DFT results

r²SCAN gives MgAg6Sn2 (space group P42/mnm) an imaginary dielectric function ε2 (interband only) at 3 eV of 9.6 and an imaginary dielectric function ε2 (interband only) at 5 eV of 3.5.
r2SCAN+rVV10 predicts that TaBa4As4 (space group P42/nmc, No. 137) has a local magnetic moment on Ba of 0.06 Bohr magnetons and a local magnetic moment on Ta of 0.14 Bohr magnetons.
r2SCAN + spin-orbit coupling gives fcc Kr (space group Fm-3m) an electronic band gap at the r2SCAN+SOC level of 7.84 eV. Experimentally, it has a band gap of 11.6 eV (exciton series limit in absorption and reflection).
HSE gives Fr2PoBr6 (space group Fm-3m, No. 225) a calculated energy gap of 3.21 eV.
r²SCAN gives In3NiSr (space group Pnma, No. 62) a Bader partial charge averaged over Sr sites of 1.31 e, a Bader partial charge averaged over Ni sites of -0.63 e and a Bader partial charge averaged over In sites of -0.23 e.
r2SCAN+rVV10 predicts that Ba2CaTe3 (space group Fddd) has an electron occupation of the 5p subshell per barium atom of 6.0, an occupied Ba 5p band center relative to the valence band maximum of -12.64 eV, an electron occupation of the 5s subshell per tellurium atom of 1.9, an occupied Te 5s band center relative to the valence band maximum of -9.52 eV, an electron occupation of the 5p subshell per tellurium atom of 5.4 and an occupied Te 5p band center relative to the valence band maximum of -1.18 eV.
r²SCAN gives Pd2HfSc (space group Fm-3m, No. 225) an imaginary dielectric function ε2 (interband only) at 3 eV of 3.5 and an imaginary dielectric function ε2 (interband only) at 5 eV of 14.
r²SCAN gives Hf2Ni3Ag (space group P4mm) a calculated energy gap of 0.00 eV.
r²SCAN predicts that Zn2Ag (space group Cmcm, No. 63) has a lightness in the CIE L*a*b* color space of 82, a CIELAB a* of 1, a CIELAB b* of -6 and a CIELAB chroma of 6.
r²SCAN predicts that Pd4Mg2ScY (space group R-3m, No. 166) has a ħω_p (intraband, unscreened) of 6.02 eV, a minimum unscreened plasma energy over polarizations of 5.74 eV, a first (lowest) plasmon energy of 11.88 eV, a −ε1/ε2 at 633 nm of 0.53, a total solar absorptance of an opaque surface of 30 % and a T_lum (film thickness 10 nm) of 48 %.
r2SCAN+rVV10 gives C4H4N8 (space group P21/c, No. 14) a Bader partial charge averaged over C sites of 0.41 e, a Bader partial charge averaged over H sites of 0.17 e and a Bader partial charge averaged over N sites of -0.29 e.
r²SCAN gives ZrIrPtIn (space group I-4m2) an enthalpy of formation of -0.80 eV/atom.